Simulation summary

Task: estimate the r²SCAN result for Cd₃B₂Si₃C₂ (space group P-6m2).
Answer: average DOS within approximately ±0.2 eV of the Fermi level 0.234 states/eV per atom

Q: What does GGA-PBE give for In3AlNSb3 (space group Pmm2) (+0.5% biaxial strain in the (001) plane)?
A: The average DOS within approximately ±0.2 eV of the Fermi level is 0.195 states/eV per atom, the E_strained − E_unstrained is 0.238 meV per atom and the mean in-plane normal stress in the tension-positive convention is 0.312 GPa.

Task: estimate the r²SCAN result for Mn₂Fe₂Co (space group Cm) (+3.6% equibiaxial strain in (001), other strain components zero).
Answer: average DOS within approximately ±0.2 eV of the Fermi level 1.085 states/eV per atom, spin polarization ratio near the Fermi energy -17.19 % and largest atomic spin magnetic moment 2.902 Bohr magnetons

Task: estimate the GGA-PBE result for HfZrNi6 (space group P-6m2) (+3% uniaxial strain along [11-20]).
Answer: average DOS within approximately ±0.2 eV of the Fermi level 0.268 states/eV per atom and E_strained − E_unstrained 6.842 meV per atom

Q: What does GGA-PBEsol give for a two-dimensional (2D) nanosheet of Nb₃SnSe₂S₆ (remark: doubtful)?
A: The average DOS within approximately ±0.2 eV of the Fermi level is 0.451 states/eV per atom.

Task: estimate the rev-vdW-DF2 result for Au (space group Fm-3m).
Answer: average DOS within approximately ±0.2 eV of the Fermi level 0.288 states/eV per atom, mean carrier speed at the Fermi energy 13.30 10⁵ m/s, Hill shear modulus 20.98 GPa, Young's modulus (Voigt–Reuss–Hill average) 60.27 GPa, elastic stiffness c11 172.7 GPa and elastic stiffness c12 149.7 GPa
In the lab, Au (Fm-3m) shows a shear modulus of 27 GPa, a Young's modulus of 77 GPa (298 K, commercial purity), a C11 of 190 GPa and a C12 of 157 GPa (single crystal, 298 K, adiabatic).

Task: estimate the GGA-PBE result for TaNbCN (space group R3m) (+4.5% shear strain between [1-100] and [0001]).
Answer: average DOS within approximately ±0.2 eV of the Fermi level 0.296 states/eV per atom, mean carrier speed at the Fermi energy 7.557 10⁵ m/s, E_strained − E_unstrained 12.52 meV per atom and shear stress 8.088 GPa

Q: What does GGA-PBEsol give for NbSi₄C₅ (space group P3m1)?
A: The average DOS within approximately ±0.2 eV of the Fermi level is 0.236 states/eV per atom.

Q: What does RPBE give for TiTaC2 (space group R-3m) (+1% biaxial strain in the (0001) plane)?
A: The average DOS within approximately ±0.2 eV of the Fermi level is 0.296 states/eV per atom and the mean carrier speed at the Fermi energy is 6.693 10⁵ m/s.

Task: estimate the GGA-PBEsol result for MoAl₄ (space group Immm) (at the lattice parameters of MoGa₄) (remark: doubtful).
Answer: average DOS within approximately ±0.2 eV of the Fermi level 0.129 states/eV per atom

Q: What does RPBE give for HfNbO₄ (space group P-4m2)?
A: The average DOS within approximately ±0.2 eV of the Fermi level is 0.668 states/eV per atom.

Task: estimate the GGA-PBEsol result for ZrVTe₈ (space group P422) (-0.5% strain applied along the [110] axis).
Answer: average DOS within approximately ±0.2 eV of the Fermi level 0.377 states/eV per atom, spin polarization ratio near the Fermi energy 16.58 %, largest atomic spin magnetic moment 0.632 Bohr magnetons, E_strained − E_unstrained 0.135 meV per atom and stress along the uniaxial loading direction (positive for tension) -0.385 GPa

Task: estimate the GGA-PBE result for CoPtCu (space group P3m1) (on the lattice of CoNiCu).
Answer: average DOS within approximately ±0.2 eV of the Fermi level 0.739 states/eV per atom, spin polarization ratio near the Fermi energy -58.57 % and largest atomic spin magnetic moment 1.556 Bohr magnetons

Task: estimate the r²SCAN result for FePdCo₂ (space group I4/mmm).
Answer: average DOS within approximately ±0.2 eV of the Fermi level 0.725 states/eV per atom, mean carrier speed at the Fermi energy 3.965 10⁵ m/s, spin polarization ratio near the Fermi energy -63.77 % and largest atomic spin magnetic moment 3.039 Bohr magnetons

Q: What does rSCAN give for Li₂IrGa (space group F-43m)?
A: The average DOS within approximately ±0.2 eV of the Fermi level is 0.276 states/eV per atom and the mean carrier speed at the Fermi energy is 8.691 10⁵ m/s.

Task: estimate the r2SCAN+rVV10 result for SrSiN₂ (space group P-6m2).
Answer: average DOS within approximately ±0.2 eV of the Fermi level 0.491 states/eV per atom and mean carrier speed at the Fermi energy 5.024 10⁵ m/s

Task: estimate the rSCAN result for FeCoPt (space group C2/m) (biaxial ε_∥ = +2%, (100) plane).
Answer: average DOS within approximately ±0.2 eV of the Fermi level 0.763 states/eV per atom, spin polarization ratio near the Fermi energy -64.50 % and largest atomic spin magnetic moment 3.062 Bohr magnetons

Q: What does GGA-PBEsol give for HfCoGa (space group P-62m)?
A: The average DOS within approximately ±0.2 eV of the Fermi level is 0.679 states/eV per atom.

Task: estimate the r²SCAN result for TiVAl₂ (space group P4/mmm).
Answer: average DOS within approximately ±0.2 eV of the Fermi level 0.660 states/eV per atom and mean carrier speed at the Fermi energy 4.238 10⁵ m/s

Task: estimate the GGA-PBE result for rocksalt scandium monoantimonide (space group Fm-3m).
Answer: average DOS within approximately ±0.2 eV of the Fermi level 0.184 states/eV per atom, mean carrier speed at the Fermi energy 6.529 10⁵ m/s, intraband plasma frequency ω_p (isotropic average) 2.842 eV and ρ × λ (directional average) 41.22 10⁻¹⁶ Ω m²

Q: What does GGA-PBEsol give for Ni₄HCl (space group P2/m)?
A: The average DOS within approximately ±0.2 eV of the Fermi level is 1.240 states/eV per atom, the spin polarization ratio near the Fermi energy is -57.19 % and the largest atomic spin magnetic moment is 0.517 Bohr magnetons.

Task: estimate the GGA-PBEsol result for a two-dimensional (2D) nanosheet of NiO (nickel monoxide).
Answer: average DOS within approximately ±0.2 eV of the Fermi level 0.829 states/eV per atom, spin polarization ratio near the Fermi energy -35.45 % and largest atomic spin magnetic moment 0.732 Bohr magnetons

Task: estimate the AM05 result for VTaC₂ (space group P4/mmm).
Answer: average DOS within approximately ±0.2 eV of the Fermi level 0.487 states/eV per atom, mean carrier speed at the Fermi energy 5.343 10⁵ m/s, Hill shear modulus 231.9 GPa, Young's modulus (Voigt–Reuss–Hill average) 563.9 GPa, elastic stiffness c11 639.5 GPa and elastic stiffness c12 238.2 GPa

Task: estimate the optB86b-vdW result for Cd3P2 (space group Pn-3m) (remark: doubtful).
Answer: average DOS within approximately ±0.2 eV of the Fermi level 0.096 states/eV per atom